Computed values

| crystal | space group | case | method | remark | result | expt. |
|---|---|---|---|---|---|---|
| orthorhombic Y3ScSb3Te | Amm2 | - | HSE | - | average DOS within approximately ±0.4 eV of the Fermi level 0.242 states/eV per atom | - |
| Ir4CoAl5 | P4/mmm | (101) surface, 11.6 Å film | BEEF-vdW | doubtful: it includes the strain energy of another functional's geometry | surface energy σ 2.9 J m-2 | - |
| orthorhombic CaPdO3 | Cmcm | - | GGA-PBEsol | - | hole effective mass (harmonic mean over directions) 2.123 m0 | - |
| orthorhombic ZrTiGe2O8 | Cmm2 | palladium-for-germanium substitution (Pd(Ge)) (site 1 of 2), 1 in 4 | GGA-PBEsol | - | unit-cell edge length a 6.431 Å; b-axis length 6.533 Å; cell length c 6.071 Å; mean distance between the dopant and its 6 nearest neighbours 1.998 Å; relative change in volume per atom 1.458 % | - |
| trigonal MgSnCoF6 | P312 | - | HSE | - | magnetization M 0.3 μ_B/atom | - |
| tetragonal RuRh2 | I4/mmm | (001) surface, 11.3 Å film | HISS | - | calculated band gap 0.0 eV | - |
| trigonal SrLaCu2Sb2 | P-3m1 | (11-20) surface, 8.8 Å film | HSE | - | WF 3.2 eV | - |
| B20 PtAl | - | iridium-for-aluminum substitution (Ir(Al)), 1 in 32 | LDA | - | average DOS within approximately ±0.4 eV of the Fermi level 0.274 states/eV per atom | - |
| orthorhombic V5Al | Cmmm | - | MACE-MPA-0 (machine-learned potential) | - | K_0 157 GPa | - |
| orthorhombic mercuric oxide | - | iron-for-mercury substitution (Fe(Hg)), 1 in 16 | HSE | doubtful: the moment doesn't fit the electron count, so bands are partly filled on this k-mesh | calculated width of the largest electronic gap close to E_F 1.621 eV; calculated energy gap between occupied and unoccupied states 0.000 eV; net spin magnetisation per cell 4.25 Bohr magnetons; largest on-site spin moment 3.917 Bohr magnetons | undoped HgO (Pnma): band gap = 1.9 eV (powder) |
| ZrPdSn | Pnma | (100) surface, 13.0 Å film | r²SCAN | doubtful: it includes the strain energy of another functional's geometry | surface energy σ 1.6 J m-2 | - |
| trigonal TlCrOsO6 | P312 | neutral chromium self-interstitial (Cr(i)), 27-atom cell | LDA | doubtful: the moment doesn't fit the electron count, so bands are partly filled on this k-mesh | calculated energy gap between occupied and unoccupied states 0.000 eV | - |
| monoclinic molybdenum diarsenide | C2/m | (010) surface, 4.9 Å film | HSE | - | WF 4.8 eV | - |
| Pt2PdGe | Fmmm | Sn substituting for Ge, 1 in 8 | HSE | - | average DOS within approximately ±0.4 eV of the Fermi level 0.206 states/eV per atom | - |
| tetragonal NbMoO4 | I-4m2 | (100) surface, 7.9 Å film | HSE12s+SOC | - | calculated band gap 0.0 eV | - |
| monoclinic Ti3GeO8 | P2 | neutral oxygen self-interstitial (O(i)), 24-atom cell | HSE | - | largest displacement of a host atom 0.518 Å | - |